Formula	Symmetry	Case	Method	Remark	Result	experiment
Pt2CuIn	Fm-3m	-	PET-MAD-S 1.6 (machine-learned potential)	-	lowest optical-branch frequency at the BZ center (negative for an imaginary mode) 91.48 1/cm	-
TaAlCo4	F-43m, No. 216	constrained to the TaNiCo4 lattice	r²SCAN+rVV10	-	mean density of states in a window of roughly ±0.2 eV centred on EF 1.179 states/eV per atom	-
FePd2Cu	P4/mmm, No. 123	+1.5% [001] uniaxial strain	EAM (force field)	-	lowest optical-branch frequency at the BZ center (negative for an imaginary mode) 97.62 1/cm	-
CdSiP2 chalcopyrite	-	-1% (001) biaxial strain	r2SCAN	without LO-TO splitting	highest-frequency Γ mode without LO–TO splitting 483 1/cm	-
Na2LiRhCl6	R3, No. 146	-	PET-OMat-S+D3(BJ) (machine-learned potential)	-	lowest optical-branch frequency at the BZ center (negative for an imaginary mode) 63.63 1/cm	-
Ca2CdCuGa6	C222, No. 21	-	PET-MAD-S 1.6 (machine-learned potential)	-	E_f -0.40 eV atom⁻¹	-
K4NiP2S8	P-1	-	PBEsol	-	E_f -0.86 eV atom⁻¹	-
Rb3K2AgSb2	R-3m	-	LDA	-	E_f -0.44 eV atom⁻¹	-
CdZn3S3Se	R3m, No. 160	strained +3% in shear between [0001] and [11-20]	HSE06	-	mean nearest-neighbour (NN) spacing 2.387 Å; minimum distance from Se to its nearest neighbors 2.441 Å; d_max from Se to its first coordination shell 2.469 Å	-
Ag2CuTaTe4	P-42m, No. 111	-	HSE06	-	E_f -0.37 eV atom⁻¹	-
TiVGe	P-62m, No. 189	-	mBEEF	-	mean density of states in a window of roughly ±0.2 eV centred on EF 0.653 states/eV per atom; spin polarisation of the electronic states near the Fermi level -3.62 %; largest single-site spin moment (m_max) 1.756 Bohr magnetons; energy difference ΔE with respect to the P4/nmm phase 61.80 meV per atom	-
MgCd2Se3	Cmc21, No. 36	+2% (001) biaxial strain	r2SCAN	without LO-TO splitting	highest-frequency Γ mode without LO–TO splitting 270 1/cm	-
HfZr3H8	I4/mmm, No. 139	-	r2SCAN	-	cell volume per atom 9.0 Å³ per atom	-
Ba2TiZrO6	Amm2, No. 38	-	SevenNet-l3i5 (machine-learned potential)	-	E_f -3.16 eV atom⁻¹	-
Sc2ZrPdPt2	C2/c, No. 15	+1% (001) biaxial strain	MS-PBEl	-	mean density of states in a window of roughly ±0.4 eV centred on EF 0.493 states/eV per atom	-
SrTiO3	R-3	-	PET-OMat-S (machine-learned potential)	-	cell volume per atom 13.6 Å³ per atom	SrTiO3 (Pm-3m): volume = 11.91 Å³/atom (diffraction)
HfRuIrTl	F-43m	-	r2SCAN	-	cell volume per atom 17.0 Å³ per atom	-
Sc3SbS3	Cm, No. 8	-	PBEsol	-	cell volume per atom 30.7 Å³ per atom	-
Sr2ThLi2Se5	C2/m, No. 12	-	LDA (VWN)	-	computed smallest valence-to-conduction band gap at the same k-point 1.531 eV	-
Ge3Si5	P-4m2	+3.6% biaxial strain in the (110) plane	GFN1-xTB (tight binding)	-	cell volume per atom 23.6 Å³ per atom	-
Li4Ge4As3P	R3m	-	HSE06	-	computed electronic band gap 0.44 eV	-
BaSrCrTaO6	F-43m, No. 216	pressurized to 2 GPa	mBJ	not the ground state	magnetization M 0.30 Bohr magnetons per atom	-
MgCd2S3	I-4m2, No. 119	under uniaxial strain of +1.5% in the [001] direction, other dimensions fixed	PBEsol	-	E_strained − E_unstrained 0.921 meV per atom; uniaxial stress σ (positive in tension) 1.055 GPa	-
Hf3Bi	Pm-3n	on the lattice of Nb3Bi	WC	-	mean density of states in a window of roughly ±0.2 eV centred on EF 1.081 states/eV per atom	-
Ga3BN2P2	P-4m2, No. 115	-	HISS	-	computed electronic band gap 1.52 eV	-
WMn2	Fd-3m	-	HSE06	-	computed electronic band gap 0.00 eV	-
Sn2C	Fm-3m, No. 225	-	r2SCAN	-	cell volume per atom 21.0 Å³ per atom	-
chalcopyrite AgGaS2	-	+3% (110) biaxial strain	HSE06	-	unit-cell parameter a 5.789 Å; mass per unit volume 4.452 g cm⁻³; mean nearest-neighbour (NN) spacing 2.374 Å; minimum distance from Ag to its nearest neighbors 2.579 Å; d_max from Ag to its first coordination shell 2.631 Å; (110) out-of-plane strain -2.420 %	unstrained AgGaS2 (I-42d): a = 5.755 Å; unstrained AgGaS2 (chalcopyrite, I-42d): density = 4.72 g/cm³ (X-ray)
GaBAs2	P-4m2	-	HSE06	-	computed smallest valence-to-conduction band gap at the same k-point 1.406 eV	-
HfAlSi	Fdd2, No. 43	-	optB88-vdW	-	computed electronic band gap 0.00 eV	-
AlGaSe5	I-4, No. 82	-	r2SCAN	-	total (electronic + ionic) dielectric constant 24.0	-
HfTa2WO10	P4, No. 75	constrained to the HfV2WO10 lattice	PBEsol	without LO-TO splitting	highest-frequency Γ mode without LO–TO splitting 1000 1/cm	-